Calculated properties

SevenNet-l3i5 (machine-learned potential) gives cubic SnTiBa<sub>2</sub>O<sub>6</sub> [No. 225] a compression modulus of 150 GPa.
PBE+D3(BJ) predicts that monoclinic BiLiI<sub>4</sub> [No. 12] has a compression modulus of 15 GPa.
GGA-PBE gives beta′-ZnAg [No. 221] a compression modulus of 92 GPa.
GGA-PBE predicts that face-centered cubic Pt has a compression modulus of 256 GPa. In the lab, it shows a bulk modulus of 278 GPa (compressibility).
MACE-MPA-0 (machine-learned potential) gives orthorhombic HfGe<sub>2</sub>SiO<sub>8</sub> [No. 21] a compression modulus of 170 GPa.
PET-OMat-S (machine-learned potential) gives tetragonal Co<sub>2</sub>Ba<sub>2</sub>OS<sub>2</sub>F<sub>2</sub> [No. 139] a compression modulus of 67 GPa.
PET-OMat-S (machine-learned potential) predicts that InAlAsP [Pmm2] (on the lattice of InGaAsP) has a compression modulus of 60 GPa.
PET-OMat-S (machine-learned potential) gives tetragonal Au<sub>3</sub>RbBrICl<sub>2</sub> [No. 123] (remark: doubtful: it relaxed to a cell whose proportions differ from the given one's by over 8%) a compression modulus of 17 GPa.
GGA-PBE gives AgCd [Pm-3m] a compression modulus of 76 GPa.
WC predicts that orthorhombic Al<sub>3</sub>Mg [No. 65] has a compression modulus of 67 GPa.
SevenNet-0 (machine-learned potential) predicts that tetragonal Cu<sub>2</sub>La<sub>2</sub>PbO<sub>6</sub> [No. 139] has a compression modulus of 128 GPa.
GGA-PBE predicts that spinel Ga<sub>2</sub>ZnO<sub>4</sub> has a compression modulus of 168 GPa. Measurements on it find a bulk modulus of 233 GPa (spinel).
r²SCAN predicts that WZ AlAs has a compression modulus of 76 GPa. As measured, AlAs (zincblende, F-43m) has a bulk modulus of 77 GPa.
r²SCAN predicts that monoclinic ZrSiN<sub>2</sub>O [No. 4] has a compression modulus of 76 GPa.
GGA-PBEsol gives NaCu3O2 [R-3m] a compression modulus of 75 GPa.
GGA-PBEsol predicts that Mg3Sb2 [P-3m1] (on the lattice of Mg3Bi2) has a compression modulus of 34 GPa. Experimentally, unstrained Mg3Sb2 (trigonal CaAl2Si2-type, P-3m1) has a bulk modulus of 38 GPa (300 K, equation of state fit to powder XRD).